First-principles data

| crystal | symmetry | system | theory | remark | atomic volume [Å3/atom] | measured |
|---|---|---|---|---|---|---|
| W₃Ta₂Ti | P2/m | - | MACE-MPA-0 (machine-learned potential) | - | 16.7 | - |
| InNa₃I₆ | R-3 | - | r²SCAN+D3(BJ)-ATM | - | 36.9 | - |
| CuNiV₂ | P4/mmm | - | MACE-MPA-0 (machine-learned potential) | - | 12.5 | - |
| Zn₂MgF₆ | P-31m | pressure: 8 GPa | GGA-PBEsol | - | 10.4 | - |
| ordered Ba₀.₂₅Ca₀.₇₅Te | P4/mmm | pressure: 2 GPa | r²SCAN+SOC | - | 34.0 | - |
| GaNaSe₂ | I-42d | - | SCAN | - | 26.3 | - |
| TaNb₂ | C2/m | - | r²SCAN+SOC | - | 18.0 | - |
| D022 zirconium trialuminide | I4/mmm | - | HISS | - | 17.4 | - |
| C49 titanium disilicide | - | +4.5% uniaxial strain parallel to [001] | rMS-RPBEl | - | 14.6 | unstrained TiSi2 (Fddd): volume 14.14 Å³/atom (diffraction) |
| RhAl (rhodium aluminide) | P4mm | - | r²SCAN | - | 13.6 | - |
| AgZn2InO4 | I-42m | - | TM | - | 13.9 | - |
| Al₂In₃P₃As₂ | R3m | - | GGA-PBEsol | - | 24.4 | - |
| Pt2P3N | P21 | - | MACE-MPA-0 (machine-learned potential) | - | 14.5 | - |
| YLa₂MgN | P4/mmm | - | AM05 | - | 24.6 | - |
| BaZn2Al2 | P4/mmm | - | optPBE-vdW | - | 22.9 | - |
| Hf2CoZnGe2 | P3m1 | - | MACE-MPA-0 (machine-learned potential) | - | 16.2 | - |
| HfTiNbGa | Cmm2 | - | BEEF-vdW | - | 18.1 | - |
| CuAl₂W | P4/mmm | - | LDA | - | 13.7 | - |
| GaCd₂NaSe₄ | I-42m | - | r²SCAN+D3(BJ) | - | 27.3 | - |
| orthorhombic zirconium molybdate | - | -2% uniaxial strain parallel to [001] | r²SCAN+SOC | - | 18.0 | unstrained ZrMo2O8 (Pmn21): volume 17.87 Å³/atom (diffraction) |
| Al₅CoSc | P4/mmm | - | MACE-MPA-0 (machine-learned potential) | - | 16.2 | - |
| SnBePAs | I2₁2₁2₁ | - | LDA | - | 20.2 | - |
| Hg₃Se₂Te | P3m1 | - | PBEsol+U+D4 | - | 30.0 | - |
| CdMg₂O₃ | P-3m1 | pressure: 6 GPa | GGA-PBEsol | - | 10.2 | - |
| Al₂Te₂ClI | P1 | - | r²SCAN+D3(BJ) | - | 34.7 | - |
| ZrHfSr₂O₆ | Pm | - | GGA-PBEsol | - | 18.2 | - |
| Hf₄CN₃ | Pm-3m | - | MS0 | - | 11.6 | - |
| TaHf₂N₃ | C2/m | - | r²SCAN+rVV10 | - | 11.2 | - |
| AlLa₂Si | Pmc2₁ | - | HSEsol+SOC | - | 26.8 | - |
| RuSn₄P₄ | P1 | - | HSE06 | - | 21.8 | - |
| MgCd2SeTe2 | C2 | - | r²SCAN | - | 29.0 | - |
| AlNi₂ | Cmc2₁ | - | EAM (force field) | doubtful: it relaxed to a cell whose proportions differ from the given one's by over 8% | 12.8 | - |